DFT results

formula; space group; case; theory; remark; result; observed
Ca2GaSi; Amm2; -; r2SCAN; -; "density of states within about 0.2 eV of the Fermi energy 0.289 states/eV per atom; average v_F 4.547 10⁵ m/s; unscreened plasma energy averaged over polarisation directions 2.615 eV; ⟨ρλ⟩ (orientational average) 36.17 10⁻¹⁶ Ω m²"; -
BaFI; P-6m2; -; r2SCAN-L; -; volume 30 Å³ per atom; BaFI (P4/nmm): volume 28.74 Å³/atom (diffraction)
FeSi-type ruthenium monosilicide; -; -3% axial strain in the [001] direction; r2SCAN; -; volume 13 Å³ per atom; -
SrCaTi2N4; P4mm; -; HSE06; -; computed smallest valence-to-conduction band gap at the same k-point 1.904 eV; -
AgInSnS4; I-4; -; PBEsol; doubtful; static dielectric constant 11; -
Pt2In2B; Immm; -; LDA; -; density of states within about 0.2 eV of the Fermi energy 0.362 states/eV per atom; -
VInF3; Pm-3m; (111)-plane biaxial strain: -2%; HSE06; -; volume 15 Å³ per atom; -
Hf2SnS4Se2; P-3m1; -; r2SCAN+D3(BJ); -; frequency of the lowest Γ-point optical mode (negative values denote imaginary frequencies) 17.34 cm⁻¹; -